Calculated properties

Formula  Space group  Case  Functional  Remark  Result  measured
tetragonal CaAg$_{2}$Se$_{4}$  I4$_{1}$/a  under 3 GPa  r2SCAN meta-GGA  -  lattice constant a 7.180 Å; lattice constant c 12.52 Å; density 5.883 g cm⁻³; average nearest-neighbor distance 2.554 Å; shortest Ag–neighbor distance in the first coordination shell 2.482 Å; d$_{max}$ from Ag to its first coordination shell 2.503 Å  -
Rb2BaCd2S4  C2/m  on the lattice of Cs2BaCd2S4  HSE06 hybrid DFT  -  theoretical bandgap 2.68 eV  -
tetragonal CsRbNbCl$_{4}$Br$_{2}$  I$\bar{4}$m2  -  SCAN  -  D(E) averaged from about 0.2 eV below to about 0.2 eV above E$_{F}$ 1.204 states/eV per atom  -
hexagonal RhCo$_{7}$  P$\bar{6}$m2  biaxial ε$_{∥}$ = +1.2%, (11$\bar{2}$0) plane  HSE06 hybrid DFT  -  D(E) averaged from about 0.2 eV below to about 0.2 eV above E$_{F}$ 0.271 states/eV per atom; spin polarization near the Fermi level -30.76 %; maximum local spin moment 2.140 μB  -
orthorhombic PtPd$_{3}$  Cmmm  -  PET-OMat-S (machine-learned potential)  -  VRH shear modulus G 44.95 GPa; E$_{Hill}$ 124.7 GPa; Poisson's ratio (Voigt–Reuss–Hill average) 0.388; polycrystalline longitudinal elastic wave velocity v$_{l}$ 4.191 km s⁻¹; polycrystalline transverse sound velocity 1.796 km s⁻¹; Debye characteristic temperature from elastic data 243.3 K  -
monoclinic BaSrGe$_{4}$  P2/m  -  DFT (PBEsol)  -  E$_{form}$ -0.54 eV per atom  -
rhombohedral CdGeN$_{2}$ (cadmium germanium nitride)  R$\bar{3}$m  -  optPBE-vdW  without LO-TO splitting  highest phonon wavenumber at q = 0 (without LO–TO splitting) 855 1/cm  -
monoclinic C$_{10}$H$_{10}$O$_{2}$S$_{2}$  C2/c  biaxial ε$_{∥}$ = +1.5%, (010) plane  rVV10  -  V/N 10.3 Å3/atom  unstrained C10H10O2S2 (C2/c): volume 10.54 Å³/atom (153 K, diffraction)